Calculated properties

Within r2SCAN+rVV10, Mg5P2Te2 (#166) is found to have a density of 3.54 g/cm³, an energy relative to competing phases of 141 meV per atom and a cohesive energy of 3.12 eV per atom.
Within r2SCAN+rVV10, ZrRhTe4 (#10) is found to have a density of 6.94 g/cm³, an energy relative to competing phases of 44 meV per atom, a cohesive energy of 4.36 eV per atom and a DOS at EF of 0.31 per eV per atom.
Within r2SCAN+rVV10, ScNiZn3Bi4 (P1) is found to have a formation energy of -0.22 eV per atom.
Mn4VH5(110) (#87) was studied in DFT (r2SCAN), where its work function φ equals 3.57 eV.
RhSc2O5 (#15) was studied in DFT (r2SCAN), where its net magnetic moment μ equals 0.00 μ_B/atom.
Li3BaHoO4 (Pnma) was studied in DFT (r2SCAN), where its formation energy equals -2.68 eV per atom.
Within r2SCAN+rVV10, AlTiNS2 (C2/m) is found to have a density of 3.02 g/cm³, an energy relative to competing phases of 94 meV per atom and a cohesive energy of 5.41 eV per atom.
Co15CrY8 (#166) was studied in DFT (r2SCAN), where its net magnetic moment μ equals 0.78 μ_B/atom.
Mn2SrP2 (#139) was studied in the RPA on formation and cohesion (on r2SCAN's orbitals) (remark: from α-Mn), where its E_f (RPA) equals -0.93 eV per atom.
Within DFT (r2SCAN), Fe5W8Ti2 (#136) is found to have a formation energy of 0.05 eV per atom.
Within DFT (r2SCAN), KNiMoO4F (C2/c) is found to have a volume of 14.4 Å3/atom.
Within r2SCAN+rVV10, W4S9 (#38) (NM calculation) is found to have a formation energy of -0.74 eV per atom.
Within DFT (r2SCAN), MgB2O4 (I422) is found to have a density of 3.18 g/cm³, an energy relative to competing phases of 225 meV per atom and a cohesive energy of 6.17 eV per atom.
Within DFT (r2SCAN), TiZr2O6 (#2) is found to have a modulus of elasticity in shear of 45 GPa and an E-modulus of 124 GPa.
Within DFT (r2SCAN), Ru2Ti (#139) is found to have a formation energy of -0.28 eV per atom.
Within DFT (r2SCAN), ReK2Cl2F4 (#136) is found to have a density of 3.42 g/cm³, an energy relative to competing phases of -4 meV per atom and a cohesive energy of 4.09 eV per atom.
TiGeO3(0001) (#148) was studied in r2SCAN+rVV10, where its ionization energy equals 5.64 eV.
Cr6C (#12) was studied in PET-OMat, harmonic, on a structure that the potential relaxed and DFT didn't, where its lowest zone-center optical phonon frequency (MLIP, imaginary shown as negative) equals 20 cm⁻¹, its highest Γ-point phonon frequency without LO-TO splitting (machine-learning potential) equals 710 cm⁻¹, its phonon ω_min over cell-doubling q (ML potential, < 0 if imaginary) equals 10 cm⁻¹, its wavenumber of the largest imaginary mode from a machine-learned force field (written as negative, 0 if absent) equals 0 cm⁻¹, its highest phonon wavenumber calculated with a machine-learning force field equals 736 cm⁻¹ and its mean phonon frequency ⟨ω⟩ (MLIP) equals 296 cm⁻¹.
Within hybrid DFT (HSE06), hexagonal beryllium nitride is found to have a theoretical energy band gap of 4.64 eV. As measured, Be3N2 (Ia-3) has a band gap of 3.8 eV (film, ellipsometry).
Within DD-RSH-CAM with spin-orbit coupling, MgGeO3 (magnesium metagermanate) (#20) is found to have a theoretical energy band gap of 7.95 eV. Experimentally, MgGeO3 (Pbca) has an optical gap of 5.68 eV (polycrystal, 295 K, diffuse reflectance).
Ni2FeV5 (#115) was studied in DFT (r2SCAN), where its bulk elastic modulus equals 191 GPa.
MoNiO3 (#11) was studied in r2SCAN+U, where its formation energy equals -1.61 eV per atom.
Within r2SCAN+rVV10, the (001) surface of Cs2SrCdI6 (I4/m) is found to have a surface energy of 0.22 J m⁻².
MnSr2BaPHF4(11-20) (#160) was studied in DFT (r2SCAN), where its surface energy equals 0.66 J m⁻².